{"formula": "rock salt sodium hydride", "case": "(1 1 0)-oriented surface, 8.5 Å thin film", "xc": "PBE0@PBE", "calculated direct band gap [eV]": 5.162}
{"formula": "ordered Hg₀.₅Zn₀.₅S", "sg": "P3m1", "case": "(112̄0)-oriented surface, 5.9 Å thin film", "xc": "PBE", "calculated direct band gap [eV]": 1.865}
{"formula": "chromatite (calcium chromate)", "xc": "B3LYP", "calculated direct band gap [eV]": 3.938}
{"formula": "wurtzite ZnS", "sg": "P63mc", "case": "(10-10) surface, 10.0 Å film", "xc": "PBE+D3", "calculated direct band gap [eV]": 2.232, "lab value": "bulk ZnS (2H, P63mc): band gap 3.91 eV (2 K, gap at Gamma)"}
{"formula": "VNiSi", "sg": "F-43m", "case": "(110) surface, 7.8 Å film", "xc": "LDA", "remark": "doubtful: the gap is so narrow that the bands may be crossed or inverted", "calculated direct band gap [eV]": 0.032}
{"formula": "4H-zinc selenide", "case": "(101̄0)-oriented surface, 6.9 Å thin film", "xc": "PBEsol", "calculated direct band gap [eV]": 1.564, "lab value": "bulk ZnSe (F-43m): band gap 2.7 eV (bulk)"}
{"formula": "cubic boron arsenide", "sg": "F4̄3m", "case": "(1 1 0)-oriented surface, 8.5 Å thin film", "xc": "HSE03", "calculated direct band gap [eV]": 1.896, "lab value": "bulk BAs (F-43m): smallest direct gap 4.12 eV (298 K, ellipsometry)"}
{"formula": "ZnTiSb₂", "sg": "R3m", "case": "2D form, 1 ML", "xc": "PBE+D3(BJ)", "calculated direct band gap [eV]": 0.853}
{"formula": "InAl2Sb3", "sg": "P3m1", "case": "(11-20) surface, 8.9 Å film", "xc": "PBEsol", "calculated direct band gap [eV]": 1.087}
{"formula": "copper(I) iodide", "sg": "P3m1", "case": "2D form, 2L", "xc": "r²SCAN", "calculated direct band gap [eV]": 2.291, "lab value": "bulk CuI (γ, F-43m): band gap 3.1 eV (direct)"}
{"formula": "wurtzite indium nitride", "case": "(112̄0)-oriented surface, 7.1 Å thin film", "xc": "HSE06", "calculated direct band gap [eV]": 1.425, "lab value": "bulk InN (P63mc): band gap 0.7 eV (approximate)"}
{"formula": "gamma-TaNO", "case": "(0 0 1)-oriented surface, 12.8 Å thin film", "xc": "PBEsol", "calculated direct band gap [eV]": 1.791, "lab value": "bulk TaNO (C2/m): smallest direct gap 2.59 eV (powder, optical)"}